Simulation summary

C15 MgCu$_{2}$ was studied in r2SCAN, where its net magnetization equals 0.00 Bohr magnetons per atom. LiBe$_{2}$GaO$_{4}$ (space group I-42m, #121) was studied in r2SCAN (remark: without LO-TO splitting), where its highest Γ-point phonon frequency equals 776 1/cm. In$_{5}$Pb$_{2}$Te$_{2}$ (space group P4/nmm, #129) was studied in r2SCAN, where its E$_{p}$,mid/E$_{p}$,max of the three principal plasma energies equals 1, its total solar absorptance of a smooth, flat surface equals 28 %, its daylight transmittance at a film thickness of 10 nm equals 10 %, its plasmonic quality factor −ε$_{1}$/ε$_{2}$ at 250 nm equals 2.52, its power reflection coefficient at 250 nm equals 76 % and its difference in %R between polarizations (λ = 250 nm) equals 2 points. Within r²SCAN+rVV10, La$_{6}$OsTe$_{2}$ (space group P-62m, #189) is found to have a net magnetization of 0.01 Bohr magnetons per atom. Na$_{4}$SnGeBr$_{2}$Cl$_{6}$ (space group Cm, #8) was studied in r²SCAN+rVV10, where its bulk modulus K equals 19 GPa. Within PBEsol, Ca$_{8}$Pd (space group Fm-3m, #225) is found to have a net magnetization of 0.00 Bohr magnetons per atom. Within r²SCAN+rVV10, Sc6OsTe2 (space group P-62m) is found to have a bulk modulus K of 77 GPa. Ca$_{2}$Pt$_{3}$O$_{8}$ (space group R-3m, #166) was studied in r²SCAN, at 300 K with vibrations, where its vibrationally corrected r²SCAN volume at room temperature equals 13.33 Å³ per atom. Experiment gives Ca2Pt3O8 (R-3m) a volume of 13.13 Å³/atom (diffraction).